[r2SCAN+rVV10] C14H9LaN2O10 (space group P-1, no. 2): volume = 9.7 Å³ per atom
[r2SCAN+rVV10] HgTe (space group Pnma): volume = 33.0 Å³ per atom [expt.: HgTe (F-43m): volume 34.01 Å³/atom (diffraction)]
[r2SCAN+U] Pu2Br3Cl (space group C2/m): volume = 33.9 Å³ per atom
[DFT (r2SCAN)] Al4 Fe1 Y1 (space group Pmma, no. 51): volume = 17.1 Å³ per atom